DFT results

ordered InP₀.₅Sb₀.₅ in R3m by PET-OMAD-S (machine-learned potential) → compression modulus 50 GPa
ordered W₀.₅Mo₀.₅O₃, ultrathin sheet, under an in-plane biaxial strain of +2.4% by PBEsol (remark: doubtful) → average nearest-neighbor distance ⟨d_NN⟩ 1.771 Å, shortest W–neighbor distance in the first coordination shell 1.685 Å, longest W–neighbour distance in the first coordination sphere 2.136 Å
AgZn₂OH₃ in P4/mmm by MACE-MPA-0 (machine-learned potential) → compression modulus 76 GPa
Cs₄BiTaH₁₂ in P-3m1 by PET-MAD-S 1.6+D3(BJ) (machine-learned potential) → modulus of rigidity (Hill average) 11.03 GPa, Hill-averaged Young's modulus 26.64 GPa, C11 34.27 GPa, C12 9.26 GPa, C13 8.99 GPa, C33 19.05 GPa
NiCuAl3 in P3m1 by EAM (force field) → atomic volume 16 Å3/atom
AuCuSnSb in P3m1 by PBEsol → E_f -0.1 eV/atom
ZnPbS₂ in P4mm by LDA (remark: doubtful) → average DOS within approximately ±0.2 eV of the Fermi level 0.144 states/eV per atom
ordered AlAs₀.₂₅Sb₀.₇₅ in I-42m by PBEsol → calculated band-gap energy 1.0 eV
ScGaO3 in P63/mmc by HSE06 → calculated band-gap energy 4.7 eV
Cd₃Mg₄S₄Se₃ in R3m, ε_biax = +1.2% in the (11-20) plane by PBEsol → E_strain 1.718 meV atom⁻¹, mean in-plane stress (negative in compression) 1.006 GPa
B2 ScRh in Pm-3m by PET-OMat-S (machine-learned potential) → atomic volume 17 Å3/atom; vs expt.: volume 16.45 Å³/atom (diffraction)
Fe5NiTe6 in P-3m1 by PET-OMat-S (machine-learned potential) → compression modulus 35 GPa
Ta₃Co₃Ge₂Si in P-6 by MACE-MPA-0 (machine-learned potential) → E_f -0.4 eV/atom
Ti₆Fe₇Ga₁₆ in I4/mmm by PBE → atomic volume 15 Å3/atom
Co₃CuGa in P2₁3 by PBE → net magnetic moment μ 0.8 μ_B/atom
Al2Te3 in R-3c by HSE06@PBE (remark: doubtful: the step to a band edge, which was taken from another method's bands, may not hold here) → calculated band-gap energy 0.7 eV; vs expt.: Al2Te3 (phase not stated): band gap 2.5 eV
Co₃RuSi₈ in Cmmm, pressurized to 4 GPa by PBE → unit-cell parameter a 7.593 Å, b 10.99 Å, lattice parameter c 3.772 Å, D_calc 5.303 g/cc, average nearest-neighbor distance ⟨d_NN⟩ 2.308 Å, average Ru-site bond length (8 nearest neighbors) 2.420 Å
TiSn₂S₆ in P-3m1, ε_biax = -0.8% in the (0001) plane by PBE+D3(BJ) → atomic volume 21 Å3/atom
ordered Ta₀.₅Nb₀.₅P in Pmm2 by LDA (remark: doubtful: it includes the strain energy of another functional's geometry) → E_f -1.1 eV/atom
In3AlN2Sb2 in Cmm2, at 1 GPa by PBE → atomic volume 22 Å3/atom
ordered AgIn₀.₅Ga₀.₅Te₂ in Fmm2, under uniaxial strain of +3.6% in the [010] direction by LDA → atomic volume 31 Å3/atom
bulk Janus 3R-MoSSe by PBE+D3(BJ) → unit-cell parameter a 3.216 Å, lattice parameter c 18.39 Å, D_calc 6.259 g/cc, average nearest-neighbor distance ⟨d_NN⟩ 2.444 Å, shortest S–neighbor distance in the first coordination shell 2.403 Å, longest S–neighbour distance in the first coordination sphere 2.403 Å
GaBP2 in P-4m2 by GW (G₀W₀@PBE) → calculated minimum direct band gap 1.058 eV
ordered Mg₀.₇₅Zn₀.₂₅O in P-43m, -1.5% (001) biaxial strain, out-of-plane dimension fixed by PBE → static k value 6